Computed values

- Sb4Se3Te3 [C2/m]: DFT (PBEsol) (remark: without LO-TO splitting) ω_max(Γ) 186 1/cm
- Zr2Ag, film with its surfaces parallel to the (001) planes, ≈12 Å thick, Zr → Ti substitution at the outermost Zr sites: optB86b-vdW (remark: doubtful) density of states N(E) averaged over approximately EF ± 0.2 eV 0.821 states/eV per atom, spin polarisation near the Fermi level 27.52 %
- TiTaAl4 [Amm2], H_i^0, 36-atom host supercell: DFT (r2SCAN) density of states N(E) averaged over approximately EF ± 0.4 eV 0.407 states/eV per atom
- Ga2Al2SiO8 [Cm], Zn_Al (6-fold site), substitution level 1/4: DFT (PBE) highest spin magnetic moment among all atomic sites 0.163 Bohr magnetons
- PbSe, (110) film, about 13 Å thick: r²SCAN+rVV10 ionization potential 4.86 eV
- WMoSeTe3 [P3m1], V_Te^0 (site 1 of 3), 24-atom host supercell: rev-vdW-DF2 mean outward NN displacement Δr around the defect -0.092 angstrom, largest displacement of a host atom 0.120 angstrom
- ScAlO3 [R3c], H_i^0, 70-site supercell, all Δμ = 0 relative to the elemental phases: MACE-MPA-0 (machine-learned potential) ΔEf 0.35 eV
- stishovite (SiO2) [P42/mnm], (100) surface, 4.2 Å film: MS2 ionization potential 9.14 eV; vs lab value: SiO2 (amorphous): ionisation energy 9.4 eV
- LuLaTe6 [Amm2], nanosheet, layer number N = 1: PET-MAD-S 1.6 (machine-learned potential) (remark: doubtful: it includes the strain energy of another functional's geometry) E_f -1.07 eV/atom
- Cu2Al3 [P-3m1], (0001) surface, 20.2 Å film: revPBE vacuum work function 4.26 eV
- NaSrPbLaTi4O12 [P-42m]: DFT (PBE) (remark: doubtful: the cell and its end members may not have kept one structure) excess enthalpy over a mechanical mixture of P-42m NaSr2LaTi4O12 and P-42m NaPb2LaTi4O12 1.446 meV per atom
- Zr2Br3Cl5 [P1]: PET-MAD-S 1.6+D3(BJ) (machine-learned potential) E_f -2.03 eV/atom
- NbWSe2Te2 [P3m1], In_W, substitution level 1/4: DFT (PBE) density of states N(E) averaged over approximately EF ± 0.4 eV 0.682 states/eV per atom
- Ru [Fm-3m]: DFT (PBEsol) cell volume per atom 13.4 Å³ per atom; vs lab value: Ru (P63/mmc): volume 13.57 Å³/atom (diffraction)
- MnOF [Pnma], nanosheet, layer number N = 1: PBE+U highest spin magnetic moment among all atomic sites 3.842 Bohr magnetons
- Sn4SeS7 [P3m1]: MACE-MPA-0+D3(BJ) (machine-learned potential) C44 12.88 GPa